First-principles data

MACE-MPA-0 (machine-learned potential) predicts that ScGa$_{3}$Al$_{3}$N$_{7}$ (No. 8) has a volume of 11.6 Å³/atom.
PBEsol predicts that Ba4SrTa4O15 (P-3m1) has a volume of 14.0 Å³/atom.
SevenNet-l3i5 (machine-learned potential) gives LaPtGa3 (Fmm2) a volume of 20.5 Å³/atom.
Experimentally, SmScSi (I4/mmm) has a volume of 23.48 Å³/atom (diffraction). r2SCAN gives SmScSi (I4/mmm) a volume of 25.0 Å³/atom.
r²SCAN+rVV10 gives IrCo (No. 187) a volume of 12.8 Å³/atom.
r2SCAN predicts that Ag$_{5}$Cu$_{3}$ (No. 160) has a volume of 15.3 Å³/atom.
HSE06 gives ZrVMoGe$_{2}$ (No. 26) a volume of 16.0 Å³/atom.
r²SCAN+D3(BJ) gives CaRhAsF (No. 129) a volume of 16.2 Å³/atom.